{"formula": "rhombohedral lanthanum cobalt oxide", "experiment": "band gap = 0.6 eV (rhombohedral distorted perovskite)", "xc": "PBEsol", "calculated electronic band gap [eV]": 0.00}
{"formula": "MoAs2 (molybdenum diarsenide)", "sg": "C2/m", "case": "ε_[001] = +4.5%, uniaxial", "xc": "LDA", "mean density of states in a window of roughly ±0.2 eV centred on EF [states/eV per atom]": 0.326, "E(ε) − E(0) [meV per atom]": 22.79, "uniaxial tensile stress (negative in compression) [GPa]": 10.10}
{"formula": "Cu4AuEr", "sg": "F-43m", "case": "+2.4% biaxial (001) strain at constant perpendicular cell length", "xc": "PBEsol", "⟨dNN⟩ [Å]": 2.629, "shortest Cu–neighbor distance in the first coordination shell [Å]": 2.485, "longest Cu bond length in the first coordination shell [Å]": 2.537}
{"formula": "cinnabar (mercuric sulfide)", "experiment": "density = 8.09 g/cm³ (cinnabar), a = 4.146, c = 9.497 Å (cinnabar)", "xc": "PBEsol", "density ρ [g/cm^3]": 8.299, "⟨dNN⟩ [Å]": 2.385, "unit-cell parameter a [Å]": 4.140, "lattice parameter c [Å]": 9.411, "average distance from the S site to its 2 nearest neighbors [Å]": 2.385}
{"formula": "AuSeO3", "sg": "P-1", "xc": "LDA+U", "remark": "doubtful", "CBM effective mass [m0]": 0.65}
{"formula": "In4CuPd", "sg": "I422", "xc": "SCAN+rVV10", "E_f [eV per atom]": -0.24}
{"formula": "AlGa2As3", "sg": "P3m1", "case": "(0001)-plane biaxial strain: +3.6%", "xc": "HSE06", "remark": "without LO-TO splitting", "highest optical phonon frequency at Γ [1/cm]": 372}
{"formula": "ZnAl2SnAs4", "sg": "I-42m", "xc": "PBEsol", "remark": "doubtful", "average ε∞": 12.41, "long-wavelength index of refraction (isotropic average)": 3.523}
{"formula": "GaTi4SiC2", "sg": "P-6m2", "xc": "rSCAN", "mean density of states in a window of roughly ±0.2 eV centred on EF [states/eV per atom]": 0.347}
{"formula": "LaPdCuZn", "sg": "R3m", "case": "-3.6% biaxial strain in the (11-20) plane", "xc": "r2SCAN+D3(BJ)-ATM+SOC", "mean density of states in a window of roughly ±0.2 eV centred on EF [states/eV per atom]": 0.522, "Fermi-surface average of vF [10⁵ m/s]": 5.228, "mean in-plane stress σ∥ (positive = tensile) [GPa]": -5.268}
{"formula": "CoMg4", "sg": "I4/m", "xc": "WC", "lowest q = 0 optical phonon frequency ν_opt (minus sign if imaginary) [1/cm]": 160.8}
{"formula": "PbSc", "sg": "Cmcm", "xc": "MGGAC", "mean density of states in a window of roughly ±0.2 eV centred on EF [states/eV per atom]": 0.556, "Fermi-surface average of vF [10⁵ m/s]": 4.778}
{"formula": "AuV8", "sg": "I4/mmm", "case": "(001)-plane biaxial strain: +1%", "xc": "HSE12", "atomic volume [Å^3/atom]": 13.5}
{"formula": "Zn3CdSe2Te2", "sg": "Pm", "case": "(010)-plane biaxial strain: -3.6%", "xc": "HSE06", "calculated electronic band gap [eV]": 1.48}
{"formula": "gamma-magnesium orthogermanate", "case": "ε_[001] = +1.5%, uniaxial", "experiment": "unstrained Mg2GeO4 (Fd-3m): highest zone-centre phonon = 777 cm⁻¹ (powder, Raman)", "xc": "PET-OMAD-S (machine-learned potential)", "remark": "without LO-TO splitting", "highest optical phonon frequency at Γ [1/cm]": 747}
{"formula": "Ta2CrCo3", "sg": "R-3m", "xc": "PBEsol", "E_f [eV per atom]": -0.24}
{"formula": "In6Te3SeS2", "sg": "P1", "xc": "SevenNet-l3i5+D3(BJ) (machine-learned potential)", "atomic volume [Å^3/atom]": 29.3}
{"formula": "CdMgSTe", "sg": "P3m1", "case": "ε_[0001] = +0.5%, uniaxial", "xc": "HSE06", "calculated electronic band gap [eV]": 1.53}
{"formula": "CdSnO3 (cadmium metastannate)", "sg": "Cmcm", "case": "at the lattice parameters of SrSnO3", "experiment": "unstrained CdSnO3 (Pnma): band gap = 3.0 eV (powder)", "xc": "HISS", "calculated electronic band gap [eV]": 2.88}
{"formula": "B2 MnNi", "xc": "AM05", "net magnetization [μ_B/atom]": 2.16}
{"formula": "Hf2Al3YN4", "sg": "Cm", "xc": "r2SCAN+D3(BJ)", "E_f [eV per atom]": -1.15}
{"formula": "Tl3H2F", "sg": "Immm", "case": "P = 1.5 GPa", "xc": "PBEsol+D3(BJ)", "mean density of states in a window of roughly ±0.2 eV centred on EF [states/eV per atom]": 0.325}
{"formula": "AgRhMo6", "sg": "Pm-3", "xc": "PBEsol", "νH": 0.391, "speed of sound (longitudinal, polycrystalline) [km/s]": 5.669, "shear sound speed (polycrystalline) [km/s]": 2.401, "Debye characteristic temperature from elastic data [K]": 326.2}
{"formula": "Ru2SrGe2", "sg": "I4/mmm", "xc": "optPBE-vdW", "mean density of states in a window of roughly ±0.2 eV centred on EF [states/eV per atom]": 0.453}